DFT results

Formula	Space group	System	Theory	Remark	Calculated E_g (direct) [eV]	expt.
BiBO3	Pnma	at 3 GPa	HSEsol	-	4.089	-
LaScO3	I4/mcm, no. 140	-	WC	-	3.229	LaScO3 (Pnma): band gap 6.0 eV (onset of optical conductivity)
Sr2HfZrO6	P4/mmm	at 8 GPa	PBE0@PBE	-	6.418	-
ScZnAlO4	R3m, no. 160	(0001)-plane biaxial strain: -1.2%	HSE06	-	5.101	-
Cs2CO3	P63/mcm	-	HSE06@PBE	-	5.194	-
Li2BiSbO6	R3, no. 146	-	GW (G0W0@PBE)	-	2.381	-
CdHgSe2	Cm	-	r2SCANh	-	0.578	-
HfSiO4	Fmmm, no. 69	(100) plane strained biaxially by +2.4%, remaining dimensions unchanged	PBEsol	-	4.182	-
YSc2AlN4	Cm, no. 8	(001)-plane biaxial strain: +2%	GLLB-SC	-	2.440	-
ZnSiN2	P3m1, no. 156	(0001)-plane biaxial strain: +1.2%	GW (G0W0@PBE)	-	1.639	-
NbS2I2	-	isolated sheet	HSE06@PBE	-	2.433	-
AlSc4N5	R-3m	-	PBEsol	doubtful: the gap is so narrow that the bands may be crossed or inverted	1.217	-
wurtzite InN	P63mc, no. 186	-	HSEsol	-	0.498	band gap 0.7 eV (approximate)
ordered Si0.5Ge0.5O2	P1, no. 1	under 2 GPa pressure	PBE0@PBE	-	7.229	-
ordered Zr0.5Ti0.5S2	P3m1, no. 156	in the ZrSnS4 lattice	PBE	-	0.375	-
ordered Hg0.25Cd0.75S0.75Se0.25	P3m1, no. 156	-	AM05	-	0.312	-